Computed values

We ran r²SCAN+U+rVV10 on Mg2TiCl6 (space group P-31m) and found that its bulk modulus K is 23 GPa.

We ran r2SCAN on Zn3Pd (space group I4/mmm, tetragonal) and found that its net magnetization is 0.0 Bohr magnetons per atom.

When CoIrAs6 (space group C2/m) (temperature: 300, grain: 50) is calculated with Boltzmann equation in PET-MAD, on a structure that the potential relaxed and DFT didn't, the mean LTC in 50 nm grains at 300 K from Boltzmann transport calculations using a machine-learned force field is 5.09 W m⁻¹ K⁻¹.

We ran r²SCAN+U on Ba2TiO4 (space group P21/c) and found that its volume is 18 Å3/atom. Measurements on it find a volume of 17.61 Å³/atom (diffraction).

When CuSc2AsSe2 (space group R3m) (wavelength: 248) is calculated with HSE06 with independent particles, the α at 248 nm based on the HSE06 electronic structure is 94.23 per μm and the HSE06 high-frequency dielectric constant in the independent-particle approximation is 10.47.

We ran r2SCAN on the (112) surface of ZrCdTl6 (space group P4/mmm) and found that its work function Φ is 3.9 eV.

We ran HSE06 on rhombohedral CoLaO3 and found that its net magnetization is 0.0 Bohr magnetons per atom. Measurements on CoLaO3 (phase not stated) find a saturation moment per atom of 0.12 μB (10 K, tensile-strained epitaxial film on LSAT(110), magnetization curve).

When TaCaS3 (space group Pnma, orthorhombic) is calculated with r2SCAN, the volume is 20 Å3/atom.

When the (10-11) surface of Co3RhSn3Ge3Te6 (space group R3) (no spin) is calculated with r2SCAN, the γ_surf is 0.7 J m-2.

When Mg4FeRh5 (space group P4/mmm) is calculated with phonons alone in PBEsol, with the spins held in order, at 300 K, the phonon-limited electron MFP at 300 K is 17.2 nm and the resistivity due to electron-phonon scattering at 300 K is 6.91 μΩ cm.

When Ni11Ge2O16 (space group P-1, triclinic) (temperature: 300) is calculated with HSE06, the four-phonon scattering rate normalized to the total rate for heat-carrying phonons at 300 K (BTE at the HSE06 level) is 2.7 % and the phonon MFP at 50% of cumulative κ_L at 300 K from the HSE06 Boltzmann transport equation is 76.4 nm.

We ran HSE06 on TeO (space group P42/mmc) and found that its calculated energy band gap is 0.0 eV.